DFT results

tetragonal TaVO5 [I4mm] was studied in rev-vdW-DF2 (remark: doubtful: the gap is so narrow that the bands may be crossed or inverted), where its computed lowest direct band-gap energy E_dir equals 0.113 eV. AuCrTe2 [P-3m1] (+2% biaxial strain in the (11-20) plane) was studied in LAK, where its total magnetic moment per atom equals 0.80 μB per atom. Within DFT (PBE), LuCoSi [Pnma] is found to have a total magnetic moment per atom of 0.00 μB per atom. Ba2YNbO6 [Fm-3m] (on the lattice of Ba2ScNbO6) was studied in RPBE (remark: without LO-TO splitting), where its maximum zone-center phonon frequency (no LO-TO splitting) equals 842 1/cm. When unstrained Ba2YNbO6 (Fm-3m) is measured, the highest zone-centre phonon is 806 cm⁻¹ (powder, Raman). rhombohedral CrTiCN [R3m] was studied in optB88-vdW, where its total magnetic moment per atom equals 0.43 μB per atom. Within PBE0@PBE, trigonal Al3P2As [P3m1] is found to have a computed lowest direct band-gap energy E_dir of 3.798 eV. hexagonal TaCuS2 [P6_3mc] (+3% biaxial strain parallel to (0001), zero out-of-plane strain) was studied in PET-OMAD-S (machine-learned potential), where its energy difference ΔE with respect to the unstrained lattice equals 22.55 meV per atom and its average of the two in-plane principal stresses (tension taken as positive) equals 7.235 GPa. Ca2Sc2CAs2 [P-6m2] (+3.6% uniaxial strain along [0001]) was studied in DFT (PBE), where its mean atomic volume equals 23.9 Å3/atom.